| crystal | space group | system | theory | remark | E_form [eV atom⁻¹] | experiment |
|---|---|---|---|---|---|---|
| Ba4Zr3PbO12 | Im-3m | - | GGA-PBE | - | -2.89 | - |
| Mn2Ni3Zn | P4/mmm | - | MACE-MPA-0 (machine-learned potential) | - | -0.13 | - |
| CaLaSn2O6 | R32 | - | LDA | - | -2.46 | - |
| IrCoSi4 | R-3m | - | GGA-PBEsol | - | -0.55 | - |
| MgNi2O4 | Fd-3m | spins ferromagnetic | LDA | doubtful: it includes the strain energy of another functional's geometry | -1.52 | - |
| ScAlN2 | P3m1 | - | GGA-PBE | - | -1.45 | - |
| Ni2AuInBi | P3m1 | - | GGA-PBE | doubtful: it includes the strain energy of another functional's geometry | -0.01 | - |
| Ti4NbN5 | Immm | - | GGA-PBE | doubtful: it includes the strain energy of another functional's geometry | -1.59 | - |
| TaLi2 | Cmmm | - | GGA-PBE | doubtful: it includes the strain energy of another functional's geometry | 0.41 | - |
| ZnSnO2 | P4mm | - | GGA-PBE | doubtful: it includes the strain energy of another functional's geometry | -1.06 | - |
| PbSi6C5Ge2 | R3m | - | SevenNet-0 (machine-learned potential) | doubtful: it includes the strain energy of another functional's geometry | 0.36 | - |
| ScVSi2 | Pmma | - | MACE-MPA-0 (machine-learned potential) | - | -0.44 | - |
| Co7Si4 | P-6m2 | magnetic ordering: ferromagnetic | r²SCAN | doubtful: it includes the strain energy of another functional's geometry | -0.24 | - |
| 2H-TaS2 | - | - | optB88-vdW | doubtful: it includes the strain energy of another functional's geometry | -1.28 | formation enthalpy = -354 kJ/mol (powder, Kubaschewski's thermochemical tables) |
| BaPb3S2Se2 | R-3m | - | GGA-PBE | - | -0.90 | - |
| Sr2RuNbO6 | P4/mmm | - | LDA | doubtful: it includes the strain energy of another functional's geometry | -2.77 | - |